Simulation summary

VWSi2C4 (space group P3m1, no. 156), same cell size and shape as HfWSi2C4
functional: AM05
DOS within ~0.2 eV of E_F: 0.409 states/eV per atom

Sr2PtZnN (space group P4/mmm, no. 123)
functional: PBEsol
DOS within ~0.2 eV of E_F: 0.638 states/eV per atom
Voigt–Reuss–Hill shear modulus: 32.73 GPa
isotropic Young's modulus in the Voigt–Reuss–Hill (VRH) scheme: 84.35 GPa
elastic constant C11: 102.3 GPa
elastic constant C12: 14.13 GPa
elastic constant C13: 46.05 GPa

AgSb3O6 (space group P2/m, no. 10), same cell size and shape as AgBi3O6
functional: AM05
DOS within ~0.2 eV of E_F: 0.279 states/eV per atom

CaPdAuZn (space group R3m, no. 160), same cell size and shape as CaPdCuZn
functional: HSE06
DOS within ~0.2 eV of E_F: 0.306 states/eV per atom
average v_F: 9.278 10⁵ m/s

Zr2GaP (space group Cmcm, no. 63)
functional: r2SCAN
DOS within ~0.2 eV of E_F: 0.392 states/eV per atom

Ca2MgNi2 (space group Immm)
functional: BEEF-vdW
DOS within ~0.2 eV of E_F: 0.507 states/eV per atom

In7Zn2 (space group P-31m, no. 162), same cell size and shape as In7Pb2
functional: HSE12s
remark: doubtful
DOS within ~0.2 eV of E_F: 0.517 states/eV per atom

RuGe2 (space group C2/m, no. 12)
functional: BLYP
DOS within ~0.2 eV of E_F: 0.344 states/eV per atom

GaAlNAs (space group P-4m2, no. 115), same cell size and shape as GaAlNP
functional: LAK
DOS within ~0.2 eV of E_F: 0.089 states/eV per atom

ZrCo3Si2 (space group P6/mmm, no. 191)
functional: AM05
DOS within ~0.2 eV of E_F: 0.610 states/eV per atom

W2MnCr3 (space group Amm2, no. 38)
functional: PBEsol
DOS within ~0.2 eV of E_F: 0.952 states/eV per atom
Voigt–Reuss–Hill shear modulus: 121.6 GPa
isotropic Young's modulus in the Voigt–Reuss–Hill (VRH) scheme: 320.4 GPa
ν (Hill average): 0.317
polycrystalline longitudinal sound velocity: 5.987 km s⁻¹
S-wave velocity of the polycrystalline material: 3.098 km s⁻¹

Ti2Te (space group I4/mmm)
functional: PBEsol
DOS within ~0.2 eV of E_F: 0.743 states/eV per atom
average v_F: 3.854 10⁵ m/s
free-carrier plasma energy averaged over all directions: 4.309 eV
ħω_p,ab: 4.060 eV
c-axis Drude plasma frequency: 4.769 eV
ρ × λ (directional average): 11.50 10⁻¹⁶ Ω m²

MgScSi2 (space group P4/mmm), on the lattice of MgScGe2
functional: r2SCAN
DOS within ~0.2 eV of E_F: 0.477 states/eV per atom
free-carrier plasma energy averaged over all directions: 6.856 eV
ħω_p,ab: 7.381 eV
c-axis Drude plasma frequency: 5.660 eV
ρ × λ (directional average): 9.134 10⁻¹⁶ Ω m²
bulk resistivity × MFP, basal plane: 8.016 10⁻¹⁶ Ω m²

V (vanadium metal) (space group Im-3m, no. 229)
functional: AM05
DOS within ~0.2 eV of E_F: 1.717 states/eV per atom
average v_F: 4.096 10⁵ m/s
free-carrier plasma energy averaged over all directions: 8.378 eV
ρ × λ (directional average): 3.413 10⁻¹⁶ Ω m²
expt.: plasma energy 5.16 eV (Drude fit by eye to infrared optical constants)

Mg2Si (dimagnesium silicide) (space group P4/nmm, no. 129)
functional: LAK
DOS within ~0.2 eV of E_F: 0.239 states/eV per atom

Sr3ZnGa3Si2 (space group P-62m)
functional: HSE06
DOS within ~0.2 eV of E_F: 0.245 states/eV per atom

Fe2CuAl3 (space group P4/mmm, no. 123), +0.75% axial strain in the [110] direction
functional: TM
DOS within ~0.2 eV of E_F: 0.780 states/eV per atom
degree of spin polarisation around E_F: -14.05 %
max. atomic spin moment m_s: 0.075 Bohr magnetons

HfZr2NbN4 (space group P3m1)
functional: r2SCAN
DOS within ~0.2 eV of E_F: 0.362 states/eV per atom

Si3Te4 (space group R-3m)
functional: r2SCAN+rVV10
remark: doubtful
DOS within ~0.2 eV of E_F: 0.391 states/eV per atom

cubic rhenium(VI) oxide, at a pressure of 3 GPa
functional: WC
DOS within ~0.2 eV of E_F: 0.209 states/eV per atom
average v_F: 9.069 10⁵ m/s

Y6InBiO2 (space group Fm-3m, no. 225), +1% axial strain in the [110] direction
functional: AM05
DOS within ~0.2 eV of E_F: 0.918 states/eV per atom

VPd (space group Pmma), +1.5% uniaxial strain along [100], other dimensions held
functional: HSE12
DOS within ~0.2 eV of E_F: 0.875 states/eV per atom
average v_F: 4.109 10⁵ m/s
strain energy: 3.178 meV atom⁻¹
uniaxial stress (+ tensile, − compressive): 4.884 GPa

TiIrFeGe (space group I-4m2, no. 119)
functional: r2SCAN
DOS within ~0.2 eV of E_F: 0.410 states/eV per atom
average v_F: 4.096 10⁵ m/s

LaCuIn2Si (space group Imm2, no. 44)
functional: LDA
DOS within ~0.2 eV of E_F: 0.512 states/eV per atom